Calculated properties

Ba2SrTi3O9 in P-3m1 by vdW-DF-C09 -> electron effective mass m* 0.55 m₀
Pt3NiGe2Si2 in Pm by PET-OMat-S (machine-learned potential) -> G_VRH 48.52 GPa, polycrystalline Young's modulus (Hill) 130.6 GPa, polycrystalline Poisson's ratio ν (Hill average) 0.346, longitudinal acoustic velocity (polycrystalline average) 4.250 km s⁻¹, transverse sound velocity v_t of the polycrystalline aggregate 2.063 km s⁻¹, θ_D from elastic constants 277.5 K
TiSiC2 in P6_3mc by DFT-PBE -> average volume per atom 11.8 Å^3/atom
InGa3Se2S2 in P3m1, biaxially strained by -2.25% in the (0001) plane by GW (G0W0 from PBE) -> calculated smallest direct gap 2.379 eV
TaVN2 in P-6m2, biaxially strained by +2.4% in the (10-10) plane by DFT-PBE -> average volume per atom 10.2 Å^3/atom
LaRh5 in P6/mmm by PET-OMat-S (machine-learned potential) -> G_VRH 59.47 GPa, polycrystalline Young's modulus (Hill) 158.8 GPa, elastic stiffness constant C11 222.6 GPa, elastic stiffness constant C12 122.2 GPa, elastic stiffness constant C13 114.6 GPa, elastic stiffness constant C33 306.7 GPa
cubic ZnS, [111] axis strained by +2%, remaining dimensions unchanged by DFT-PBEsol -> lowest optical phonon frequency at Γ (imaginary shown as negative) 266.4 cm^-1
FeCo3 in Pmm2, biaxially strained by -0.5% in the (001) plane by TPSS -> calculated energy band gap 0.00 eV
SbNbO4 in P-1 by DFT (LDA) (remark: doubtful: it includes the strain energy of another functional's geometry) -> formation energy -2.46 eV atom⁻¹
RbP3C5 in Amm2 by DFT-PBEsol -> calculated energy band gap 0.00 eV
BiCrO3 in R32, -1% uniaxial strain along [0001] by DFT-PBEsol -> unit-cell parameter a 5.625 Å, c lattice constant 13.79 Å, D_calc 8.146 g/cm^3, average nearest-neighbor distance ⟨d_NN⟩ 2.066 Å, minimum first-shell coordination distance d_min of Bi 2.268 Å, maximum distance from Bi to its first-shell neighbors 2.470 Å [experiment: unstrained BiCrO3 (perovskite, C2/c): density = 8.715 g/cm³ (from unit-cell volume)]
NbSi2C3 in P3m1 by DFT (LDA) -> formation energy 0.03 eV atom⁻¹
Al2AsSb in R3m by DFT-PBE -> unit-cell parameter a 4.226 Å, c lattice constant 20.74 Å, D_calc 3.892 g/cm^3, average nearest-neighbor distance ⟨d_NN⟩ 2.540 Å
ScHfRu2 in P4/mmm by DFT-PBE -> unit-cell parameter a 3.227 Å, c lattice constant 6.453 Å, D_calc 10.52 g/cm^3, average nearest-neighbor distance ⟨d_NN⟩ 2.785 Å
ScMn6Ge6 in P6/mmm by DFT-PBE -> net magnetization 0.89 μ_B/atom
ZrWSiN in R3m by DFT (LDA) -> average volume per atom 13.7 Å^3/atom
L12 Ni3Mn by DFT-PBEsol -> average volume per atom 10.8 Å^3/atom [experiment: volume = 11.60 Å³/atom (diffraction)]
SnSi3O8 in C2/m by PET-OMAD-S+D3(BJ) (machine-learned potential) -> average volume per atom 8.7 Å^3/atom
GdScO3 in Pmm2 by DFT-PBE -> formation energy -3.24 eV atom⁻¹
Hf2TiC3 in P2/m, biaxially strained by -3.6% in the (001) plane by SCAN -> near-Fermi-level density of states (DOS, window half-width ≈ 0.4 eV) 0.126 states/eV per atom
MgTe3 in P-42_1m by DFT-r2SCAN (remark: without LO-TO splitting) -> top zone-centre optical mode 235 cm^-1
Y2TaNbO8 in P2 by LAK -> directional harmonic mean hole mass ⟨1/m_h*⟩⁻¹ 1.853 m₀
Rh2PtNi in P3m1 by DFT-PBEsol (remark: doubtful) -> net magnetization 0.25 μ_B/atom
Al2NP in R3m, +2.4% biaxial strain in the (0001) plane by DFT-PBEsol -> strain energy 10.38 meV atom⁻¹, avg. in-plane stress (+ = tension) 4.814 GPa